Within PBE, delta-titanium hydride (Fm-3m, #225) (remark: doubtful: the cell is unstable against strain in DFT) is found to have an elastic constant C11 of 122.4 GPa, an elastic constant C12 of 154.4 GPa and an elastic constant C44 of -15.89 GPa.
Within PET-OMat-S (machine-learned potential), chromium niobium sulfide (CrNbS4) (Cmmm, #65) (biaxial ε_∥ = -0.75%, (001) plane) is found to have an energy relative to the unstrained cell of 1.109 meV/atom and a mean in-plane stress, positive in tension of -1.258 GPa.
LaB6 (lanthanum hexaboride) (Pm-3m, #221) was studied in WC, where its volume equals 10 Å³/atom. In experiments on it, the volume is 10.26 Å³/atom (diffraction).
Within r²SCAN, FePI (Pmn21) is found to have an energy of formation of 0.1 eV/atom.
Within PBE, a two-dimensional crystal of InSe (indium monoselenide) (biaxially strained in plane by +2%) (remark: without LO-TO splitting) is found to have a top optical phonon of 208 cm-1.
LiGaSiO4 (C2/m, #12) was studied in MACE-MPA-0 (machine-learned potential), where its volume equals 10 Å³/atom. In the lab, LiGaSiO4 (R3) shows a volume of 11.64 Å³/atom (diffraction).
A two-dimensional crystal of zirconium tin sulfide (ZrSnS4) (-1% in-plane uniaxial strain perpendicular to the shortest lattice vector) was studied in LDA, where its energy relative to the unstrained cell equals 0.789 meV/atom and its uniaxial stress, positive in tension equals -0.579 N/m.
LiSbS2 (I41/amd) was studied in PBEsol, where its energy of formation equals -0.7 eV/atom.